First-principles data

At the PET-OMat, harmonic, on a structure that the potential relaxed and DFT didn't level, indium monotelluride-II (remark: without LO-TO splitting) shows a highest zone-center phonon frequency of 68 cm⁻¹.
Measurements on Nd2CuO4 (I4/mmm) find a highest zone-centre phonon of 510 cm⁻¹ (single crystal, 300 K, infrared reflectance). At the r²SCAN+rVV10 level, T′-neodymium cuprate (remark: without LO-TO splitting) shows a highest zone-center phonon frequency of 520 cm⁻¹.
In the lab, CaF2 (Fm-3m) shows a highest zone-centre phonon of 320 cm⁻¹ (fluorite, Raman spectroscopy). According to PET-OMAD, harmonic, on a structure that the potential relaxed and DFT didn't, CaF2 (Fm-3m) (remark: without LO-TO splitting) has a highest zone-center phonon frequency of 317 cm⁻¹.
At the PBEsol, harmonic, on the crystal relaxed again in that level, KEuGeS4 (P21) (remark: without LO-TO splitting) shows a highest zone-center phonon frequency of 401 cm⁻¹.
When BaMnO3 (P63mc) is measured, the highest zone-centre phonon is 660 cm⁻¹ (single crystal, 295 K, Raman). According to r²SCAN+rVV10, barium manganite (P63mc) (remark: without LO-TO splitting) has a highest zone-center phonon frequency of 680 cm⁻¹.
In experiments on PbF2 (Fm-3m), the highest zone-centre phonon is 257 cm⁻¹ (300 K, Raman scattering). According to r²SCAN+D4, beta-lead difluoride (remark: without LO-TO splitting) has a highest zone-center phonon frequency of 245 cm⁻¹.
According to HSE06 hybrid DFT, Nb2CAs MAX phase (P63/mmc) (remark: without LO-TO splitting) has a highest zone-center phonon frequency of 630 cm⁻¹.
At the AM05 level, beta-caesium sulphate (remark: without LO-TO splitting) shows a highest zone-center phonon frequency of 1116 cm⁻¹.
According to r²SCAN+D3, trigonal lithium hexafluorozirconate (remark: without LO-TO splitting) has a highest zone-center phonon frequency of 584 cm⁻¹.
Experimentally, GaTe (C2/m) has a highest zone-centre phonon of 284 cm⁻¹ (Raman scattering). According to B3LYP, monoclinic GaTe (C2/m) (remark: it relaxed far from the starting structure; without LO-TO splitting) has a highest zone-center phonon frequency of 271 cm⁻¹.
In experiments on LiF (Fm-3m), the highest zone-centre phonon is 305.2 cm⁻¹. According to optB86b-vdW, lithium fluoride (remark: without LO-TO splitting) has a highest zone-center phonon frequency of 306 cm⁻¹.
When ZrSiS (P4/nmm) is measured, the highest zone-centre phonon is 347 cm⁻¹ (tetragonal PbFCl-type, single crystal, 300 K, Raman spectroscopy). According to BLYP, zirconium silicon sulfide (P4/nmm) (remark: without LO-TO splitting) has a highest zone-center phonon frequency of 317 cm⁻¹.
Measurements on BeO (P63mc) find a highest zone-centre phonon of 1097 cm⁻¹ (bromellite, Raman). At the GGA-PBEsol level, wurtzite beryllia (remark: without LO-TO splitting) shows a highest zone-center phonon frequency of 872 cm⁻¹.
Experiment gives YVO4 (I41/amd) a highest zone-centre phonon of 891 cm⁻¹ (powder, FT-Raman). At the SCAN level, yttrium orthovanadate (I41/amd) (remark: without LO-TO splitting) shows a highest zone-center phonon frequency of 923 cm⁻¹.
At the revPBE+D3 level, tetragonal sodium thioantimonate (remark: without LO-TO splitting) shows a highest zone-center phonon frequency of 385 cm⁻¹.
In the lab, KI (Fm-3m) shows a highest zone-centre phonon of 101 cm⁻¹ (film, far-infrared transmission). According to revTPSS, B1 potassium iodide (remark: without LO-TO splitting) has a highest zone-center phonon frequency of 90 cm⁻¹.
In the lab, CdCr2O4 (Fd-3m) shows a highest zone-centre phonon of 647 cm⁻¹ (cubic spinel, single crystal, 290 K, Raman scattering). According to r²SCAN+D3, spinel CdCr2O4 (Fd-3m) (remark: without LO-TO splitting) has a highest zone-center phonon frequency of 697 cm⁻¹.
At the r²SCAN+D3 level, cadmium(II) chloride (R-3m) (remark: without LO-TO splitting) shows a highest zone-center phonon frequency of 232 cm⁻¹.
When NaF (Fm-3m) is measured, the highest zone-centre phonon is 250.5 cm⁻¹. At the revTPSS level, rock-salt sodium fluoride (remark: without LO-TO splitting) shows a highest zone-center phonon frequency of 232 cm⁻¹.
In the lab, EuTe (Fm-3m) shows a highest zone-centre phonon of 110 cm⁻¹ (at 5 K, by far-infrared transmission, on a film). According to PET-OMat, harmonic, on a structure that the potential relaxed and DFT didn't, rock-salt EuTe (Fm-3m) (remark: without LO-TO splitting) has a highest zone-center phonon frequency of 106 cm⁻¹.
Measurements on LaVO4 (P21/c) find a highest zone-centre phonon of 874.1 cm⁻¹ (monoclinic monazite, powder, 300 K, Raman spectroscopy). According to r²SCAN+rVV10, m-lanthanum vanadate (remark: without LO-TO splitting) has a highest zone-center phonon frequency of 900 cm⁻¹.
At the AM05 level, Ti2AlC MAX phase (remark: without LO-TO splitting) shows a highest zone-center phonon frequency of 668 cm⁻¹.
In experiments on Bi2Te3 (R-3m), the highest zone-centre phonon is 133 cm⁻¹ (rhombohedral, 300 K, Raman). At the revPBE level, alpha-bismuth(III) telluride (remark: it relaxed far from the starting structure; without LO-TO splitting) shows a highest zone-center phonon frequency of 138 cm⁻¹.
Measurements on EuPd2Si2 (I4/mmm) find a highest zone-centre phonon of 339 cm⁻¹ (tetragonal ThCr2Si2-type, single crystal, 300 K, Raman scattering). At the GGA-PBEsol level, EuPd2Si2 (I4/mmm) (remark: without LO-TO splitting) shows a highest zone-center phonon frequency of 374 cm⁻¹.
Experiment gives NiWO4 (P2/c) a highest zone-centre phonon of 887 cm⁻¹ (powder, Raman scattering). At the B3LYP level, wolframite nickel(II) tungstate (remark: without LO-TO splitting) shows a highest zone-center phonon frequency of 889 cm⁻¹.
In the lab, Ta3N5 (orthorhombic Ta3N5, Cmcm) shows a highest zone-centre phonon of 910 cm⁻¹ (film, 300 K, Raman spectroscopy). At the GGA-PBEsol level, anosovite-type tantalum(V) nitride (remark: without LO-TO splitting) shows a highest zone-center phonon frequency of 884 cm⁻¹.
In the lab, FeSi (P213) shows a highest zone-centre phonon of 454 cm⁻¹ (cubic B20, single crystal, 4 K, far-infrared reflectivity). At the r²SCANh level, B20 iron monosilicide (remark: without LO-TO splitting) shows a highest zone-center phonon frequency of 446 cm⁻¹.
Measurements on KMgF3 (Pm-3m) find a highest zone-centre phonon of 498 cm⁻¹ (cubic perovskite, highest of three infrared-active f1u modes, infrared absorption). At the r²SCAN+D4 level, perovskite KMgF3 (Pm-3m) (remark: without LO-TO splitting) shows a highest zone-center phonon frequency of 481 cm⁻¹.
Experiment gives BaZrO3 (Pm-3m) a highest zone-centre phonon of 520 cm⁻¹ (cubic perovskite, ceramic, IR spectroscopy). At the SCAN level, cubic BaZrO3 (Pm-3m) (remark: without LO-TO splitting) shows a highest zone-center phonon frequency of 495 cm⁻¹.
In the lab, KHF2 (I4/mcm) shows a highest zone-centre phonon of 1450 cm⁻¹ (infrared absorption between 90 and 293 K). At the r²SCAN+D4 level, α-KHF2 (I4/mcm) (remark: without LO-TO splitting) shows a highest zone-center phonon frequency of 1370 cm⁻¹.
According to vdW-DF2, CCoTS (I-42m) (remark: without LO-TO splitting) has a highest zone-center phonon frequency of 280 cm⁻¹.
According to DFT-LDA, orthorhombic bismuth trisulfide (remark: without LO-TO splitting) has a highest zone-center phonon frequency of 291 cm⁻¹.